WRu2Al [Fm-3m, cubic]
functional: r2SCAN+SOC
N(E) within ~0.4 eV of E_F: 0.974 states/eV per atom

ordered In0.6Al0.4P0.6Sb0.4 (11-20) [R3m, rhombohedral], film thickness 4.2 Å
functional: HSEsol
valence band maximum below the vacuum level: 5.77 eV

GaI2 [C2, monoclinic]
functional: HSE06
theoretical electronic band gap: 3.48 eV

Ba2CaCr2O6 [I4/mmm, tetragonal], V_Ba^0, supercell size: 44 atoms
functional: SOGGA
cell spin magnetic moment: 22 μB
max. atomic spin moment m_s: 2.596 μB

MgZnSSe [R3m], (11-20) surface, 6.0 Å film
functional: PBEsol
conduction band minimum below the vacuum level: 3.40 eV

CsCrSe2 [R-3m], (11-20) surface, 7.7 Å film
functional: HSE06
total magnetic moment per atom: 0.75 μ_B/atom

Y4Sc3 [I4/mmm], (101) surface, 10.2 Å film
functional: PBEsol
WF: 3.17 eV

orthorhombic Ti3Sn
functional: r2SCAN
a-axis length: 5.733 angstrom
b: 10.49 angstrom
cell length c: 4.735 angstrom
calculated density: 6.117 g cm⁻³
avg. NN distance r_NN: 2.819 angstrom
average distance from Sn to its 12 nearest neighbors: 2.940 angstrom
measured: a = 5.87, b = 10.37, c = 4.76 Å (93 K, powder X-ray diffraction, on the paper's own axes); Ti3Sn (P63/mmc): density 6 g/cm³

Hf2N (10-10) [P-3m1, trigonal], film thickness 11.1 Å
functional: HSE06
remark: doubtful: it includes the strain energy of another functional's geometry
surface energy γ: 2.76 J/m^2

SrCa5Se6 (0 1 0) [C2/m, monoclinic], film thickness 18.9 Å
functional: r2SCAN+D3(BJ)
surface energy γ: 1.07 J/m^2

Na2LiCoH6 (11-20) [P-3m1, trigonal], film thickness 5.0 Å
functional: HSE06
theoretical E_g (direct): 4.226 eV

HfZr2SiC4 [P3m1], (11-20) surface, 8.6 Å film
functional: HSE06
avg. NN distance r_NN: 2.025 angstrom
slab thickness between the outermost nuclei: 7.186 angstrom
closest atom–atom distance: 1.792 angstrom

KYRuH6 [F-43m], Sr substituting for K, 1 in 8
functional: r2SCAN
energy of substitution: -1.08 eV

Cd2OS [Cmc21, orthorhombic], V_O^0, 32-atom supercell, referenced to the pure elements
functional: MACE-MPA-0 (machine-learned potential)
E_form: 2.98 eV

Rb2CdSbH (0 1 0) [P21/m, monoclinic], film thickness 7.1 Å
functional: HSE06
theoretical E_g (direct): 1.528 eV

BaFe2Al9 [P6/mmm, hexagonal], C_i^0, supercell size: 24 atoms
functional: PBEsol
displacement d_max of the most displaced host atom: 0.331 angstrom

YMoN3 [C2/c], (001) surface, 8.6 Å film
functional: HSE06
theoretical E_g (direct): 2.348 eV

La4Te2SeS [P2/m]
functional: PBEsol
Debye temperature from elastic constants: 241.2 K

Hf4AuC2S [P-6m2, hexagonal], V_C^0, 32-atom supercell, referenced to the pure elements
functional: HSE06
remark: doubtful: it includes the strain energy of another functional's geometry
E_form: 2.96 eV

MnCoGe [Pnma], (001) surface, 7.0 Å film
functional: r2SCAN
remark: doubtful
surface energy γ: 2.06 J/m^2

Nb3PtS8 [P-3m1, trigonal]
functional: HSE06+D3(BJ)
theoretical electronic band gap: 0.00 eV

TiV (0 0 1) [P4/nmm, tetragonal], film thickness 19.3 Å
functional: r2SCAN
avg. NN distance r_NN: 2.614 angstrom
slab thickness between the outermost nuclei: 17.43 angstrom
closest atom–atom distance: 2.508 angstrom

Au2Sn2Sb (0 1 0) [Cmc21, orthorhombic], film thickness 6.3 Å
functional: HSE12s
remark: doubtful
N(E) within ~0.2 eV of E_F: 0.457 states/eV per atom

ordered In0.5Ga0.5As0.5Sb0.5 [P3m1, trigonal], Cd_In, site fraction 1/9
functional: r2SCAN
a-axis length: 4.310 angstrom
cell length c: 7.111 angstrom
average distance from the dopant site to its 4 nearest neighbors: 2.680 angstrom
ΔV/V (per-atom volumes): -0.307 %

MnAl [Pm-3m], Ag substituting for Al, 1 in 16
functional: r2SCAN
N(E) within ~0.4 eV of E_F: 0.508 states/eV per atom
spin polarisation in the vicinity of the Fermi level: -37.79 %
cell spin magnetic moment: 53.26 μB
max. atomic spin moment m_s: 3.505 μB

Mg2Pt5AsP [P4mm]
functional: PBEsol
E_form: -0.58 eV per atom

ordered TiPtSe2.5Te1.5 [P3m1, trigonal], V_Se^0 (site 4 of 5), supercell size: 36 atoms
functional: HSE06+D3(BJ)
cell spin magnetic moment: 0.469 μB
max. atomic spin moment m_s: 0.206 μB

BiSe2 [C2/m, monoclinic]
functional: rev-vdW-DF2
directionally averaged hole effective mass (harmonic mean): 0.219 m_e

Ag2ZnSiO4 [Pc], Cd substituting for Zn, 1 in 4
functional: AM05+U
theoretical widest DOS gap near the Fermi level E_F: 0.545 eV
theoretical highest occupied to lowest unoccupied eigenvalue gap: 0.545 eV

AgZn2 [P63/mmc, hexagonal]
functional: PBEsol
volume per atom: 14.7 Å3/atom

ordered SnS1.5Te0.5, Nb_Sn (next to 4 S and 2 Te) in a sheet, site fraction 1/12
functional: PBEsol
WF: 5.31 eV

TaNb6Mo2 (1 0 0) [C2/m, monoclinic], film thickness 9.7 Å
functional: HSE06
remark: doubtful: it includes the strain energy of another functional's geometry
surface energy γ: 2.99 J/m^2